Calculations on Ta5GeC4 (R3m) with DFT-r2SCAN yield a volume per atom of 12.3 Å³ per atom.

Calculations on Ag2SrI4 (R3m) with r²SCAN+rVV10 yield a volume per atom of 38.6 Å³ per atom.

With r²SCAN+U, we obtain for Li2TiO3 (lithium metatitanate) (C2/m) (spin-restricted) a ΔE_f of -2.88 eV per atom. Experimentally, Li2TiO3 (C2/c) has a formation enthalpy of -1671 kJ/mol (298.15 K, National Bureau of Standards selected value).

With DFT-r2SCAN, we obtain for MgCuAs (F-43m) a ΔE_f of -0.40 eV per atom.

Calculations on NaV2F7 (Imma) with r²SCAN+U+rVV10 yield a ΔE_f of -3.13 eV per atom.

Calculations on ordered CuHgSeI0.5Br0.5 (Pmma) with HSE06+D3 yield a net spin moment of 0.00 μB per atom.

Calculations on ullmannite-type NiSbSe with DFT-PBE yield a bulk elastic modulus of 90 GPa.

With r²SCAN+U, we obtain for Sr2FeHfO6 (R-3) a highest magnetic moment on any atom of 3.95 μ_B, a magnetisation μ_0M of 0.37 T and an energy change from FM to the most stable non-FM ordering of 32.5 meV per magnetic atom.

With DFT-HSE06, we obtain for Bi2PtO2S2 (Immm) a calculated VBM–CBM gap of 1.30 eV.

With DFT-r2SCAN, we obtain for Mg4Ni3O8 (I4/mmm) a maximum altermagnetic spin splitting of 0.29 eV, an avg. altermagnetic splitting ΔE_avg of 0.043 eV and an altermagnetic (AM) stabilisation energy ΔE = min(E_non-AM) − min(E_AM) of 67.0 meV per magnetic atom.

Calculations on Ti3IrN (Pm-3m) with DFT-r2SCAN yield a ΔE_f of -1.22 eV per atom.

Calculations on Na3TaTe4 (P-421c) with DFT-PBE yield a ΔE_f of -0.62 eV per atom.

With DFT-r2SCAN, we obtain for Hg2As3Cl (C2/c) a volume per atom of 25.4 Å³ per atom.

Calculations on ThNiP2 (P21/m) with DFT-r2SCAN yield a volume per atom of 17.9 Å³ per atom.

Calculations on KN3 (potassium azide) (R-3m) with DFT-PBEsol yield a volume per atom of 20.2 Å³ per atom. Experimentally, KN3 (I4/mcm) has a volume of 16.62 Å³/atom (diffraction).

With DFT-r2SCAN, we obtain for Co2Al3V5O20 (Cmcm) a D_calc of 4.01 g cm⁻³, an E_hull (compound itself excluded from the hull) of 19 meV/atom and a cohesive energy of 5.84 eV per atom.

Calculations on LiMgAlF6 (P2) with DFT-HSE06 yield a calculated VBM–CBM gap of 10.24 eV.

With DFT-HSE06, we obtain for tetragonal perovskite CsAgF3 a volume per atom of 18.8 Å³ per atom. In the lab, it shows a volume of 17.94 Å³/atom (diffraction).

Calculations on PrRh2B2 (Fddd) with DFT-PBE (remark: 4f moments left out) yield a net spin moment of 0.00 μB per atom.

Calculations on BaCu2SnSe4 (CBTSe) (Ama2) with DD-r²SCANH with spin-orbit coupling yield a calculated VBM–CBM gap of 1.51 eV. In the lab, it shows an optical gap of 1.72 eV (roughly, at an unstated temperature).

Calculations on Li2CrO3 (C2/c) (double counting: following, kelvin: 600) with PBEsol+DMFT at 600 K yield a proportion of states on the magnetic ions at that gap's poorer edge of 71 %.

With r²SCAN+rVV10, we obtain for LiAuO2 (C2/m) an elastic shear modulus of 29 GPa and a tensile modulus of 80 GPa.

Calculations on Ni3Cr2S6 (P-31m) with r²SCAN+rVV10 yield a net spin moment of 0.00 μB per atom.

Calculations on Hf4N3 (R-3m) with DFT-r2SCAN yield an elastic shear modulus of 150.7 GPa and a tensile modulus of 373 GPa.

Calculations on TaS4 (P2/m) with r²SCAN+rVV10 yield a ΔE_f of -0.68 eV per atom.

Calculations on Li3OsAl2 (P4/nmm) with DFT-r2SCAN yield a net spin moment of 0.00 μB per atom.

Calculations on Li4Ti3O8 (C2) (element: Li) with the filling of voids (a learned potential's choice of filling) yield a number of Li atoms inserted per formula unit of 1.

With DFT-r2SCAN, we obtain for CaMnS2 (P4/nmm) a D_calc of 2.89 g cm⁻³, an E_hull (compound itself excluded from the hull) of 130 meV/atom and a cohesive energy of 4.46 eV per atom.

With r²SCAN+rVV10, we obtain for Cs2NaPdCl6 (I4/mmm) a highest magnetic moment on any atom of 0.52 μ_B, a magnetisation μ_0M of 0.00 T and an energy change from FM to the most stable non-FM ordering of -5 meV per magnetic atom.

With r²SCAN+U+rVV10, we obtain for NaVMoCl6 (P312) a ΔE_f of -1.55 eV per atom.

With PBE0, we obtain for RbSiF5 (Pna21) a calculated E_g^dir of 10.21 eV, a D_calc of 3.30 g cm⁻³ and an E_hull (compound itself excluded from the hull) of 21 meV/atom.

With DFT-PBE, we obtain for tetragonal Mn3GeN a volume per atom of 11.3 Å³ per atom.